When Bi4TeSe3 (R-3m) ((0001)-plane biaxial strain: +2%) is calculated with LDA, the density of states N(E) averaged over approximately EF ± 0.2 eV is 0.530 states/eV per atom, the strain energy is 6.150 meV/atom and the average in-plane normal stress (+ tensile, − compressive) is 1.780 GPa.
We ran r2SCAN+rVV10 on Nb2Mo2Se5S (Pm) ((001)-plane biaxial strain: +2.4%) and found that its calculated band gap Eg is 0.00 eV.
When K2TaVS6 (P4/mmm) is calculated with SevenNet-0 (machine-learned potential), the enthalpy of formation is -0.80 eV atom⁻¹.
When Zr3Hf3N8 (R-3m) is calculated with PET-OMat-S (machine-learned potential), the enthalpy of formation is -1.67 eV atom⁻¹.
We ran PBE+U on CaNiV3O8 (R-3m) and found that its cell parameter a is 5.910 Å and its c is 17.12 Å.
We ran PET-MAD-S 1.6 (machine-learned potential) on BaCaGa2Bi2 (P2/m) (uniaxial strain ∥ [100]: +2.4%, transverse dimensions constant) and found that its strain energy is 2.620 meV/atom and its uniaxial stress σ (positive in tension) is 1.097 GPa.
We ran WC on ReO3-type WO3 (-0.8% strain applied along the [001] axis) and found that its lowest optical phonon frequency at Γ (imaginary shown as negative) is -256.7 1/cm.
When Li3LaPBi (P3m1) is calculated with HSE06, the calculated minimum vertical band gap is 1.297 eV.
When Pb2MnVO6 (Pmm2) is calculated with PBEsol, the calculated band gap Eg is 0.00 eV.
When CaMg2Sb2 (P-3m1) (+2.4% biaxial strain in the (10-10) plane, other dimensions held) is calculated with PBEsol, the lowest optical phonon frequency at Γ (imaginary shown as negative) is 73.00 1/cm, the average high-frequency dielectric constant is 10.70 and the directionally averaged long-wavelength refractive index is 3.271.
We ran PBE on Ge5Si3 (P3m1) (at 4 GPa) and found that its lowest optical phonon frequency at Γ (imaginary shown as negative) is 49.13 1/cm.
When PbSi2CGe2 (P3m1) (on the lattice of SnSi2CGe2) is calculated with PBE (remark: doubtful), the density of states N(E) averaged over approximately EF ± 0.2 eV is 0.279 states/eV per atom.
When Bi2InGaO6 (P-6m2) is calculated with LDA (remark: doubtful: it includes the strain energy of another functional's geometry), the enthalpy of formation is -1.70 eV atom⁻¹.
When NbV2MoSe6 (R3) is calculated with optB86b-vdW, the density of states N(E) averaged over approximately EF ± 0.2 eV is 0.691 states/eV per atom, the spin polarisation in the vicinity of the Fermi level is 19.33 % and the largest atomic spin magnetic moment is 1.143 Bohr magnetons.
When Ta3VO10 (Amm2) (+2.25% biaxial strain in the (100) plane) is calculated with PBE, the longest center-to-vertex distance in the V coordination polyhedron is 2.010 Å and the strain component in the direction normal to (100) is -0.180 %.
When VSe (P6_3mc) is calculated with PET-OMat-S (machine-learned potential), the E − E_rocksalt is 63.97 meV/atom.
We ran PBEsol on Ru2FeSn (Fm-3m) and found that its C12 is 176.4 GPa, its C44 is 117.6 GPa, its largest atomic spin magnetic moment is 3.106 Bohr magnetons, its isotropic Poisson ratio (VRH) is 0.312, its vL (polycrystal) is 5.727 km s⁻¹ and its aggregate shear-wave velocity VS is 2.994 km s⁻¹. When it is measured, the ordered moment is 3.16 μB (for Fe, 15 K, neutron powder diffraction).
We ran PBEsol on Ti3GeO8 (P3m1) ((11-20)-plane biaxial strain: -1%) and found that its mean atomic volume is 23.4 Å^3/atom.
We ran SCAN on AlB2N2P (P3m1) and found that its enthalpy of formation is -0.75 eV atom⁻¹.
We ran PBE+U on TaVO5 (P2/m) and found that its calculated minimum vertical band gap is 1.261 eV.
We ran PBE on Mn2CoNi (Pmmm) (+2.4% biaxial strain in the (010) plane, other dimensions held) (remark: doubtful: the average over energy may be far from the value at the Fermi level itself, and can even change the other way) and found that its density of states N(E) averaged over approximately EF ± 0.4 eV is 1.292 states/eV per atom and its spin polarisation in the vicinity of the Fermi level is -16.74 %.
When wurtzite InP (P63mc) is calculated with PET-MAD-S 1.6 (machine-learned potential), the isotropic shear modulus μ (Hill approximation) is 29.77 GPa, the E_Hill is 77.51 GPa, the C11 is 108.0 GPa, the C12 is 49.77 GPa, the C13 is 35.68 GPa and the C33 is 128.8 GPa. When InP (F-43m) is measured, the shear modulus is 33 GPa and the Young's modulus is 86 GPa.
When HfTiGe2O8 (Pm) (+0.8% strain applied along the [010] axis) is calculated with GLLB-SC (remark: doubtful), the electron effective mass is 7.12 mₑ.
When Sc2In2GaN5 (R3m) (+3% strain applied along the [0001] axis) is calculated with PET-OMat-S (machine-learned potential), the strain energy is 10.74 meV/atom and the uniaxial stress σ (positive in tension) is 9.881 GPa.
We ran PBE on CSi2O6 (C222) (under 2 GPa) and found that its calculated minimum vertical band gap is 6.179 eV.
We ran MACE-MPA-0 (machine-learned potential) on Mg2CdZnTe4 (Cm) and found that its isotropic shear modulus μ (Hill approximation) is 13.74 GPa and its E_Hill is 36.54 GPa.
We ran r²SCAN on ZrPtSe4 (P2_1/m) (remark: doubtful: it includes the strain energy of another functional's geometry) and found that its enthalpy of formation is -0.98 eV atom⁻¹.
When TiHfSi2 (Pmmm) is calculated with PBEsol, the mean atomic volume is 15.5 Å^3/atom.
We ran PBE on RbAlSiO4 (P6_3) (+1.5% strain applied along the [11-20] axis) and found that its c is 8.878 Å, its calculated density is 3.064 g/cm^3, its mean nearest-neighbour (NN) spacing is 1.863 Å, its minimum first-shell coordination distance d_min of O is 1.636 Å, its longest center-to-vertex distance in the O coordination polyhedron is 1.764 Å and its mean transverse strain ε_trans is -0.256 %. Experiment gives unstrained RbAlSiO4 (Pna21) a density of 3.14 g/cm³.
When TiSi2O6 (C222) ((001)-plane biaxial strain: +3%) is calculated with PBE, the mean atomic volume is 16.5 Å^3/atom.
When ScInAl2O6 (R3) (-3% biaxial strain in (0001), no Poisson relaxation) is calculated with PBE (remark: doubtful), the hole conductivity effective mass (directional harmonic mean) is 1.826 mₑ.
We ran SCAN on GeSi3O8 (C2/m) and found that its electron effective mass is 0.45 mₑ.